Crystal, Symmetry, System, Theory, Remark, Result, experimental value
Zn3MgCdO5, "P1, No. 1", "ε_[010] = +1.2%, uniaxial", HSE06, -, "theoretical smallest direct gap 2.437 eV; energy relative to the unstrained cell 0.597 meV/atom; uniaxial stress, positive in tension 1.344 GPa", -
Ag2GeS3, Cmc21, +2.4% biaxial strain in the (100) plane, LDA, -, theoretical smallest direct gap 0.620 eV, "unstrained Ag2GeS3 (Cmc21): smallest direct gap = 2.13 eV (powder, UV-vis diffuse reflectance)"
CS14, R-3m, at 6 GPa, r2SCAN0, -, theoretical smallest direct gap 4.040 eV, -
LiBrF6, "R-3m, No. 166", -, rSCAN, -, theoretical smallest direct gap 4.289 eV, -
Ag2CuPS4, I-42m, -, HSE06, -, theoretical smallest direct gap 2.069 eV; median energy of the optical transitions 5.492 eV, -
MoTa4Se10, "Cm, No. 8", -, HSE06+D3(BJ), doubtful, theoretical smallest direct gap 0.284 eV, -
Mg3Zn2S4Se, "R3m, No. 160", -, EV93, -, theoretical smallest direct gap 2.775 eV, -
Ga2MgSiN4, "Pmm2, No. 25", -, r²SCAN, -, theoretical smallest direct gap 2.078 eV, -
In6AsSb5, "Pmm2, No. 25", at the lattice parameters of Ga6AsSb5, M08-SO, -, theoretical smallest direct gap 2.458 eV, -
hexagonal diamond Si, -, strained +1.5% in shear between [11-20] and [0001], GFN1-xTB (tight binding), -, theoretical smallest direct gap 0.857 eV, unstrained Si (Fd-3m): smallest direct gap = 3.37 eV (298 K)
C12H14N4O6Hg, "P-1, No. 2", -, HSE06+D3(BJ), -, theoretical smallest direct gap 3.737 eV, -
C6H2F4O2, "P21/c, No. 14", biaxially strained by +1% in the (010) plane, DD-RSH-CAM, -, theoretical smallest direct gap 6.640 eV, -
C8H18N2O4, "C2/m, No. 12", under 4 GPa pressure, evGW0@r2SCAN, -, theoretical smallest direct gap 8.199 eV, -
Na2CsSbSe4, "I-42m, No. 121", "+1.6% [100] uniaxial strain, lateral dimensions fixed", PBEsol, -, theoretical smallest direct gap 1.525 eV, -
MgGeSe3, Pnma, -, LAK, -, theoretical smallest direct gap 0.237 eV, -
CdMgSe2, "Amm2, No. 38", at the lattice parameters of MgCdTe2, PBEsol, -, theoretical smallest direct gap 1.067 eV, -
AlAgS2, "P3m1, No. 156", -, DD-RSH-CAM, -, theoretical smallest direct gap 3.074 eV, "AlAgS2 (I-42d): band gap = 3.19 eV (single crystal, 300 K, thermoreflectance)"
In2Ga3P4Sb, Cm, +2.4% uniaxial strain along [010], HSE06, -, theoretical smallest direct gap 1.495 eV, -
Sr3Sb2O8, "R-3m, No. 166", biaxially strained by +2% in the (0001) plane, PBE0, -, theoretical smallest direct gap 5.132 eV, -
AgC2N3, "Pnma, No. 62", "(100)-plane biaxial strain: +2.4%, cell clamped out of plane", PBEsol, -, theoretical smallest direct gap 3.545 eV, -
HgSb2SeSCl2, "Cm, No. 8", biaxially strained by +1% in the (100) plane, evGW0@r2SCAN, -, theoretical smallest direct gap 2.476 eV, -
Pd4SrBa3Te4, "C2, No. 5", "(010)-plane biaxial strain: +1.5%, cell clamped out of plane", revM11, -, theoretical smallest direct gap 4.907 eV, -
Rb3TlNa2Li2Te4, Fmm2, -, PBEsol+D3(BJ), -, theoretical smallest direct gap 2.127 eV, -
ZnPbTe2, "I-42d, No. 122", -, HSE06, -, theoretical smallest direct gap 1.931 eV; hole mass (harmonic mean over directions) 0.555 m_e, -